DFT results

With SCAN+rVV10, we obtain for Cs2TlCl3 in No. 71 (-0.75% (001) biaxial strain) a strain energy per atom of 0.501 meV per atom and an average in-plane normal stress (+ tensile, − compressive) of -0.226 GPa. Calculations on BeAl2SiAs4 in No. 121 with AM05 (remark: doubtful) yield an average high-frequency dielectric constant of 10.15 and an orientationally averaged refractive index in the long-wavelength limit of 3.186. With WC, we obtain for Zn2InSb2 in P-3m1 a density of states within about 0.2 eV of the Fermi energy of 0.326 states/eV per atom. Calculations on strontium monoxide in No. 194 (from an initial WZ structure) with DSH yield a calculated bandgap of 5.80 eV. As measured, SrO (Fm-3m) has a band gap of 5.8 eV. Calculations on CrIn2SbO8 in No. 65 with PBEsol yield an atomic volume of 11.7 Å³ per atom. With r2SCAN, we obtain for MgZnSn2As4 in No. 82 an a-axis lattice constant of 5.965 Å, a unit-cell parameter c of 11.90 Å, a calculated density of 4.917 g cm⁻³ and an average nearest-neighbor distance of 2.532 Å. Calculations on In5Ga2Sb3As4 in R3m (-3.6% uniaxial strain along [0001], other dimensions held) with HSE06 yield a strain energy per atom of 12.89 meV per atom and a uniaxial stress (tension positive) of -4.024 GPa. With GW (G0W0 from HSE06), we obtain for BaAg2SnS4 in No. 23 (under uniaxial strain of -2.4% in the [010] direction) a calculated Eg^dir of 2.511 eV. Calculations on Ta3Se in No. 223 with SevenNet-l3i5 (machine-learned potential) yield a formation energy of -0.03 eV/atom. With r2SCAN+D3(BJ)-ATM+SOC, we obtain for RbBr2 in I4/mmm an atomic volume of 39.0 Å³ per atom. Calculations on BaMn2Sb2 in No. 69 with r2SCAN (remark: doubtful: it relaxed to a cell whose proportions differ from the given one's by over 8%) yield a density of states within about 0.4 eV of the Fermi energy of 0.562 states/eV per atom, a spin polarization around the Fermi energy of -42.00 % and a largest local magnetic moment (spin contribution) of 4.266 μB. When BaMn2Sb2 (tetragonal ThCr2Si2-type, I4/mmm) is measured, the ordered moment is 3.83 μB (single crystal, for Mn, 6 K, single-crystal neutron diffraction). Calculations on Ti2GaGe3 in No. 38 (+1.6% (001) biaxial strain) with HSEsol yield an atomic volume of 15.6 Å³ per atom. With SOGGA11, we obtain for Rh2ZnAl in Fm-3m (+1% uniaxial strain along [001]) (remark: without LO-TO splitting) a maximum zone-center phonon frequency (no LO-TO splitting) of 271 cm-1. With PET-OMat-S (machine-learned potential), we obtain for MnMo4 in No. 166 (remark: not the ground state) a C44 of 102.9 GPa, a Poisson's ratio (Hill) of 0.308, an aggregate compressional wave velocity VP of 5.967 km s⁻¹, a transverse acoustic velocity vT in polycrystalline form of 3.145 km s⁻¹ and a Debye temperature (elastic) of 425.8 K. Calculations on rhombohedral tetraaluminium tricarbide (uniaxially strained by -1.5% along [1-100], zero transverse strain) with LDA yield a strain energy per atom of 2.887 meV per atom and a uniaxial stress (tension positive) of -5.361 GPa. Calculations on Pd2CuSn in No. 139 (-4.5% (010) biaxial strain) with PBEsol yield an atomic volume of 14.8 Å³ per atom. Calculations on MgCd3HgSeTe4 in No. 8 with r2SCAN yield a calculated bandgap of 0.90 eV. Calculations on CrCoGe in No. 194 with HISS (remark: doubtful: it relaxed to a cell whose proportions differ from the given one's by over 8%) yield a calculated bandgap of 0.00 eV. Calculations on VCu3Zn2 in No. 123 with PBEsol yield an atomic volume of 12.2 Å³ per atom. Calculations on InSb2S in P-1 with rVV10 (remark: doubtful: it includes the strain energy of another functional's geometry) yield a formation energy of -0.20 eV/atom. Calculations on ordered HgS0.25Te0.75 in No. 25 with PBEsol yield an atomic volume of 32.0 Å³ per atom. With r2SCAN+rVV10, we obtain for Fe2NiB2 in No. 10 a density of states within about 0.4 eV of the Fermi energy of 0.682 states/eV per atom, a spin polarization around the Fermi energy of -41.54 % and a largest local magnetic moment (spin contribution) of 2.349 μB. With BEEF-vdW, we obtain for Ga2TaNbO8 in No. 8 a calculated bandgap of 3.71 eV. Calculations on Mg2NBr in No. 166 with PBEsol yield a Hill shear modulus of 51.52 GPa, a Hill Young's modulus EH of 127.7 GPa, a C11 of 202.8 GPa, a C12 of 44.51 GPa and a C13 of 25.83 GPa. With TPSSh, we obtain for HfRuI4Br2 in C2/m (remark: doubtful: it includes the strain energy of another functional's geometry) a formation energy referenced to the P-31m phases of HfRuI6 and HfRuBr6 of 1.260 meV per atom. Calculations on CaLa2TiO6 in No. 148 with r2SCAN (remark: without LO-TO splitting) yield a maximum zone-center phonon frequency (no LO-TO splitting) of 695 cm-1. With HISS, we obtain for lithium tetrathiophosphate in No. 121 a calculated Eg^dir of 4.568 eV. Calculations on Mo3Co2Ni in No. 187 with PBEsol yield a magnetization M of 0.13 Bohr magnetons per atom. With SevenNet-0 (machine-learned potential), we obtain for Sr2RuAlO6 in Fm-3m (remark: not the ground state) a lowest Γ-point phonon frequency excluding acoustic modes (imaginary reported as negative) of -77.50 cm-1. With r2SCAN, we obtain for BaPdAgSnGe in No. 44 (remark: without LO-TO splitting) a maximum zone-center phonon frequency (no LO-TO splitting) of 181 cm-1. With AM05, we obtain for Cs2NaNbSe4 in No. 121 a formation energy of -1.17 eV/atom. Calculations on Mg2Y in No. 139 with r2SCAN yield a phonon-induced electrical resistivity parallel to the basal plane at 300 K of 15.20 uOhm cm, a phonon resistivity ρph parallel to c at T = 300 K of 22.36 uOhm cm, a λe-ph of 0.340 and an electronic mean free path at T = 300 K of 8.550 nm.